Simulation summary

- TiNbRu4Al2 (10-10) surface (R-3m, rhombohedral), 3.7 Å slab: GGA-PBEsol density of electronic states g(E) within roughly 0.2 eV on either side of the Fermi level 0.974 states/eV per atom
- Na3AgO (Pm-3m, cubic): GGA-PBEsol highest Gamma-point phonon wavenumber of the calculated cell 342.1 cm-1
- MoPBr (P63mc, hexagonal), freestanding sheet, 3-layer-thick film: PBE+D3(BJ) (remark: doubtful) E_vac − EF 5.61 eV
- Y3Sc2In3N8 (Pm, monoclinic): r²SCAN computed largest energy gap near the Fermi level 1.621 eV, computed ε(lowest unoccupied) − ε(highest occupied) 1.621 eV
- Sc2Ge2S5 (P-3m1, trigonal), freestanding sheet, 2-layer-thick film: DFT-LDA ionisation energy 6.26 eV
- Ti2C (I41/amd, tetragonal): GGA-PBE density of electronic states g(E) within roughly 0.4 eV on either side of the Fermi level 0.738 states/eV per atom
- ordered GeSe0.5S0.5 (Pmc21, orthorhombic): rev-vdW-DF2 enthalpy of mixing ΔH_mix from the Pnma end members GeSe and GeS 6.495 meV per atom
- Y3Sc2InN6 (P3m1), Ti substituting for Sc (site 1 of 2), 16.7% Ti: GGA-PBEsol computed largest energy gap near the Fermi level 0.292 eV, computed ε(lowest unoccupied) − ε(highest occupied) 0.000 eV
- zinc-blende InAs: HSE06+D3(BJ) computed largest energy gap near the Fermi level 0.236 eV, computed ε(lowest unoccupied) − ε(highest occupied) 0.236 eV; vs measured: band gap 0.36 eV (zinc blende)
- GeSb2Se2Te2 (R-3m, rhombohedral): GGA-PBEsol single-crystal elastic constant C33 85.72 GPa, single-crystal elastic constant C44 55.14 GPa, polycrystalline Poisson's ratio ν (Hill average) 0.256, isotropic aggregate VP 3.924 km s⁻¹, transverse wave speed cT in a polycrystalline solid 2.246 km s⁻¹, Debye temperature from elastic constants 249.8 K
- rock-salt NaBr (110) surface (Fm-3m, cubic), 12.5 Å slab: GGA-PBEsol CBM depth below vacuum 2.33 eV; vs measured: NaBr (Fm-3m): electron affinity 0.4 eV (experimental parameter quoted from the review by Poole et al.)
- Mo3Al (Immm): PET-MAD-S 1.6 (machine-learned potential) ΔHf -0.15 eV per atom
- moncheite (PtTe2): GGA-PBE density of electronic states g(E) within roughly 0.2 eV on either side of the Fermi level 0.419 states/eV per atom
- CsAuO (Cmcm), (100) surface, 5.8 Å film: HSE06@PBE computed band-gap energy 2.30 eV
- SrH2 (Fm-3m), (111) surface, 16.9 Å film: WC (remark: doubtful: it includes the strain energy of another functional's geometry) surface energy γ 0.35 J m⁻²
- AlB2-type MgB2 (11-20) surface, 7.6 Å slab: vdW-DF-cx density of electronic states g(E) within roughly 0.2 eV on either side of the Fermi level 0.322 states/eV per atom
- LiMg6MnO8 (P4/mmm, tetragonal): r²SCAN density of electronic states g(E) within roughly 0.4 eV on either side of the Fermi level 0.032 states/eV per atom, spin polarisation near the Fermi level 99.88 %, maximum atom-resolved spin moment 3.315 Bohr magnetons
- HfTiTa2Si8 (Cm): optB88-vdW density of electronic states g(E) within roughly 0.4 eV on either side of the Fermi level 0.400 states/eV per atom
- β-Lu2Si2O7: GGA-PBEsol B0 154 GPa
- CaGaGe (P63/mmc), neutral Ca vacancy (next to 6 Ge), 36-atom cell, from the pure elements: GGA-PBE (remark: doubtful: it includes the strain energy of another functional's geometry) formation energy 2.28 eV
- SiC (I-4m2), under +1% of biaxial strain in the (001) plane: HSE computed largest energy gap near the Fermi level 2.102 eV, computed ε(lowest unoccupied) − ε(highest occupied) 2.102 eV; vs measured: unstrained SiC (6H): band gap 3.0 eV (approximate value)
- AlS, Ge_Al center in a sheet, 1/18 substitution: r²SCAN cell parameter a 3.560 Å, z_max − z_min of the atomic positions 4.753 Å, doped-site bond distance d_avg, averaged over the 4 nearest neighbours 2.383 Å, relative change in area per atom -0.987 %
- Heusler CuAuZn2 (Fm-3m, cubic): GGA-PBE cell volume per atom 14.7 Å³ per atom; vs measured: volume 14.26 Å³/atom (diffraction)
- 1T-PtSe2 (P-3m1, trigonal), freestanding sheet, 1 ML: DFT-LDA (remark: doubtful: it includes the strain energy of another functional's geometry) ΔHf -0.31 eV per atom